{"compound": "MoTa3W (001)", "space_group": "C2/m, monoclinic", "system": "film thickness 11.1 Å", "method": "EAM (force field)", "specific surface energy [J m-2]": 2.85}
{"compound": "ordered ZrSn0.5Si0.5Te", "space_group": "P-4m2, tetragonal", "system": "neutral Zr monovacancy, vs. pure elements, 24 atoms/cell", "method": "HSE06", "remark": "doubtful: it includes the strain energy of another functional's geometry", "formation energy E_f [eV]": 3.45}
{"compound": "SnTa8 (100)", "space_group": "I4/mmm, tetragonal", "system": "film thickness 14.7 Å", "method": "PBEsol", "DOS within ~0.2 eV of EF [states/eV per atom]": 1.067}
{"compound": "hafnium oxide (HfO2)", "space_group": "Pca21, orthorhombic", "system": "(110) slab, film thickness 7.2 Å", "method": "r2SCAN", "ionisation energy [eV]": 6.04}
{"compound": "silver permanganate (AgMnO4)", "space_group": "P21/c, monoclinic", "method": "r2SCAN", "V/N [Å³/atom]": 13.5, "measured": "volume 13.93 Å³/atom (diffraction)"}
{"compound": "Mo3Ta4", "space_group": "R-3m, rhombohedral", "method": "r2SCAN", "DOS within ~0.4 eV of EF [states/eV per atom]": 0.768}
{"compound": "Ag3BiSe4", "space_group": "P-43m, cubic", "method": "r2SCAN", "DOS within ~0.4 eV of EF [states/eV per atom]": 0.602}
{"compound": "FeCo2Ni2", "space_group": "I4mm", "system": "(110) surface, 3.5 Å film", "method": "PBEsol+DMFT", "maximum long-time d-shell magnetic moment in the paramagnetic phase [μ_B]": 2.685, "highest instantaneous on-site magnetic moment of the d electrons [μ_B]": 2.853}